Q: What does PBEsol+DMFT give for Co2TaAl3 (space group Cmmm)?
A: The highest long-lived on-site d-electron moment in the paramagnetic (PM) phase is 0.259 μB, the largest instantaneous d-shell magnetic moment is 1.439 μB and the quasi-particle mass in units of the bare band mass is 1.374.

Task: estimate the HSE06 hybrid DFT result for Al4PAs2Sb (space group P-4m2, tetragonal) (constrained to the Ga4PAs2Sb lattice).
Answer: calculated E_gap 1.65 eV

Task: estimate the PET-OMat-S (machine-learned potential) result for Ta5Cu (space group Cmmm, orthorhombic).
Answer: E_form 0.09 eV/atom

Task: estimate the HSE06 hybrid DFT result for RaSrF2 (space group R-3m, rhombohedral).
Answer: near-Fermi-level density of states (DOS, window half-width ≈ 0.2 eV) 0.186 states/eV per atom, ⟨v_F⟩ 3.196 10⁵ m/s, G_H 15.02 GPa, Young's modulus (Voigt–Reuss–Hill average) 39.01 GPa, elastic constant C11 53.23 GPa and elastic constant C12 23.48 GPa

Task: estimate the PET-OMat-S (machine-learned potential) result for AgAuAl2O4 (space group P-3m1, trigonal) (2/2 SL).
Answer: mean atomic volume 11.4 Å^3/atom

Task: estimate the r2SCAN meta-GGA result for HgGa2S2Se2 (space group C2, monoclinic) (remark: doubtful: two programs disagree under PBEsol).
Answer: shortest Ga nearest-neighbour distance 2.290 Å

Q: What does PET-MAD-S 1.6 (machine-learned potential) give for Hg5S4Te (space group R3m, rhombohedral)?
A: The G_H is 13.14 GPa, the Young's modulus (Voigt–Reuss–Hill average) is 36.21 GPa, the elastic constant C11 is 68.91 GPa, the elastic constant C12 is 43.78 GPa, the elastic constant C13 is 35.30 GPa and the elastic constant C33 is 80.55 GPa.

Task: estimate the MACE-MPA-0 (machine-learned potential) result for Sr2TiPbO6 (space group Fm-3m, cubic) (remark: without LO-TO splitting).
Answer: highest Γ-point phonon frequency 751 1/cm

Q: What does r2SCAN meta-GGA give for MgBeSn2P4 (space group I-4, tetragonal)?
A: The hole eff. mass (directional harmonic avg.) is 0.280 m0.

Q: What does RPA@r2SCAN give for Rh2CuSi (space group Fm-3m, cubic)?
A: The E_form is -0.54 eV/atom.

Q: What does PET-MAD-S 1.6 (machine-learned potential) give for SiGe (space group C2/m, monoclinic) (under 2 GPa) (remark: without LO-TO splitting)?
A: The highest Γ-point phonon frequency is 495 1/cm.
In experiments on Si0.5Ge0.5 (diamond-type random alloy, Fd-3m), the highest zone-centre phonon is 490 cm⁻¹ (film, 300 K, Raman scattering).

Task: estimate the r2SCAN meta-GGA result for Au3TaS3Te (space group R3m, rhombohedral).
Answer: mean atomic volume 27.0 Å^3/atom

Task: estimate the r2SCAN meta-GGA result for Au2Al2SeS3 (space group C2).
Answer: mean atomic volume 21.9 Å^3/atom

Q: What does r2SCAN meta-GGA give for Al2Si2O7 (space group C2/m, monoclinic)?
A: The mean atomic volume is 9.8 Å^3/atom.

Q: What does r2SCAN meta-GGA give for Na3Sr3Zn3BiAs2 (space group Imm2)?
A: The density is 4.629 g/cm3, the mean distance to the closest neighbouring atom is 3.130 Å, the cell parameter a is 5.309 Å, the cell parameter along the b axis is 15.96 Å, the cell length c is 7.508 Å and the mean Bi–neighbor distance (8 nearest neighbors) is 3.374 Å.

Q: What does GW (G0W0@PBEsol) give for BiSbTe5 (space group Cm) (-3% uniaxial strain along [010])?
A: The calculated lowest direct bandgap is 1.017 eV.

Q: What does SevenNet-0 (machine-learned potential) give for BaSeCl (space group Immm) (remark: doubtful: the cell is unstable against strain in DFT)?
A: The G_H is 7.88 GPa, the Young's modulus (Voigt–Reuss–Hill average) is 21.39 GPa, the Poisson's ratio (Hill) is 0.357, the isotropic aggregate V_P is 2.967 km s⁻¹, the isotropic aggregate V_S is 1.401 km s⁻¹ and the θ_D from elastic constants is 143.9 K.

Task: estimate the SG4 result for InSH (space group P-6m2).
Answer: near-Fermi-level density of states (DOS, window half-width ≈ 0.2 eV) 0.294 states/eV per atom and ⟨v_F⟩ 5.527 10⁵ m/s

Task: estimate the DFT-LDA result for Li4CdN2 (space group R-3m, rhombohedral).
Answer: average electron effective mass 0.62 m0

Task: estimate the DFT (PBEsol) result for Lu5InWO12 (space group P1, triclinic).
Answer: lowest zone-center optical phonon frequency (negative if imaginary) 73.43 1/cm, relative permittivity ε_r (electronic contribution, averaged over directions) 4.877 and n_avg (long-wavelength limit, mean over directions) 2.208

Q: What does r2SCAN meta-GGA give for NaO3 (space group Imm2, orthorhombic)?
A: The near-Fermi-level density of states (DOS, window half-width ≈ 0.2 eV) is 0.342 states/eV per atom and the ⟨v_F⟩ is 2.197 10⁵ m/s.

Q: What does r2SCAN meta-GGA give for HfTiB4 (space group P6/mmm, hexagonal) (1/1 SL)?
A: The mean atomic volume is 9.2 Å^3/atom.

Q: What does r2SCAN meta-GGA give for LiLuS2 (space group R-3m, rhombohedral)?
A: The relative permittivity ε_r (electronic contribution, averaged over directions) is 5.407, the n_avg (long-wavelength limit, mean over directions) is 2.325 and the extraordinary minus ordinary refractive index is -0.222.

Q: What does PET-MAD-S 1.6 (machine-learned potential) give for RbLiTa2O6 (space group Pmm2, orthorhombic)?
A: The mean atomic volume is 12.9 Å^3/atom.

Task: estimate the DFT (PBEsol) result for CsRbGaInO4 (space group P2/m).
Answer: lowest zone-center optical phonon frequency (negative if imaginary) 49.09 1/cm, relative permittivity ε_r (electronic contribution, averaged over directions) 4.430 and n_avg (long-wavelength limit, mean over directions) 2.105

Q: What does PET-OMat-S (machine-learned potential) give for LaFe2Al (space group R-3m, rhombohedral)?
A: The elastic constant C44 is 21.28 GPa, the Poisson's ratio (Hill) is 0.314, the isotropic aggregate V_P is 4.458 km s⁻¹, the isotropic aggregate V_S is 2.321 km s⁻¹ and the θ_D from elastic constants is 287.4 K.

Task: estimate the MS-PBEl result for LaZnSi (space group P63/mmc, hexagonal).
Answer: E_form -0.63 eV/atom

Task: estimate the DFT (PBEsol) result for K2PoI6 (space group I4/m).
Answer: average electron effective mass 0.56 m0

Q: What does optB88-vdW give for ZrW2N3 (space group R32, rhombohedral)?
A: The near-Fermi-level density of states (DOS, window half-width ≈ 0.4 eV) is 0.365 states/eV per atom.

Task: estimate the HSE06 hybrid DFT result for AuGaS2 (space group R-3m) (on the lattice of AuAlS2).
Answer: calculated lowest direct bandgap 2.449 eV

Q: What does MN12-SX give for Na2PtSe2 (space group Cmc21) (+2.4% uniaxial strain along [010])?
A: The calculated lowest direct bandgap is 2.568 eV.

Q: What does GAM give for CaY3Pt4Zn2 (space group C2, monoclinic)?
A: The mean atomic volume is 21.7 Å^3/atom.